First-principles data

We ran rVV10 on trigonal BiTeF [P3m1] (uniaxial [11-20] strain of +0.8%) and found that its volume is 25.8 Å³ per atom.
We ran mBEEF on K2NiF4-type Ba2SnO4 (uniaxial [001] strain of -1%) and found that its volume is 16.5 Å³ per atom. Experiment gives unstrained Ba2SnO4 (I4/mmm) a volume of 16.17 Å³/atom (diffraction).
When FeB2 [P63/mmc] is calculated with HSE06, the volume is 7.3 Å³ per atom. Experiment gives FeB2 (P6/mmm) a volume of 8.12 Å³/atom (diffraction).
We ran r2SCAN on cubic MgPt6Zn [Fm-3m] and found that its volume is 15.0 Å³ per atom.
We ran r²SCAN+rVV10 on orthorhombic HgTa2O6 [Imm2] and found that its volume is 13.0 Å³ per atom.
We ran r2SCAN on orthorhombic RuWN [Imma] and found that its volume is 11.7 Å³ per atom.
We ran r²SCAN+SOC on SrCuTeF [P4/nmm] (-2.4% uniaxial strain along [100]) and found that its volume is 20.5 Å³ per atom.
We ran rMS-RPBEl on NbVN2 [Pmm2] (1 + 1 superlattice) and found that its volume is 9.8 Å³ per atom.
We ran Stillinger-Weber (force field) on CdHgSeTe [Pmm2] and found that its volume is 30.8 Å³ per atom.
When tetragonal MgZr2Rh [P4mm] (uniaxial [110] strain of +1%) is calculated with PBEsol, the volume is 19.2 Å³ per atom.
We ran PET-OMAD-S (machine-learned potential) on trigonal Zr2TiRh9 [P-3m1] and found that its volume is 14.5 Å³ per atom.
We ran MACE-MPA-0 (machine-learned potential) on tetragonal AuPt2Zn [I-4m2] ((001) in-plane biaxial strain of -3%) and found that its volume is 15.5 Å³ per atom.